DFT results

Crystal	Space group	System	experimental value	Method	V/N [Å³/atom]
Mg2Sc2Cu4B	I4/mmm, #139	-	-	HSE06	15.6
PdIn2	I4/mcm, #140	-1.6% biaxial strain parallel to (100)	-	HSE06	20.5
IrCoGeSi	Pmn21, #31	-	-	optB86b-vdW	13.9
Cu2CdSiS4	Pmn21	at 2.5 GPa	Cu2CdSiS4 (Pmn21) at ambient pressure: volume 19.24 Å³/atom (diffraction)	r2SCAN	18.6
RbPbSbCl6	P312, #149	-	-	PET-OMat-S (machine-learned potential)	37.3
CuGaSeTe	I212121, #24	-	-	PBEsol	24.1
Sc6SbAs2Se3	C2/m, #12	-	-	HSE06	21.0
Al2GaP3Ge3S3	P31m, #157	-	-	PET-OMat-S+D3(BJ) (machine-learned potential)	21.1
Ta4Nb3	I4/mmm, #139	-	-	PBEsol	17.6
AlB3P2As2	P3m1	-	-	GFN1-xTB (tight binding)	14.5
NaLuO2	P63/mmc, #194	-	-	PBEsol	13.2
Co2HfGa	P4/mmm, #123	+3% biaxial strain parallel to (001)	-	PBEsol	13.4
InGa5Sb6	R3, #146	-	-	PET-OMAD-S (machine-learned potential)	29.5
B3N2As	I-4m2, #119	P = 7.5 GPa	-	GFN1-xTB (tight binding)	8.0
stannite Cu2ZnSiTe4	-	-	-	r2SCAN	26.6
MoRh	P-6m2	-	-	PET-MAD-S 1.6 (machine-learned potential)	14.6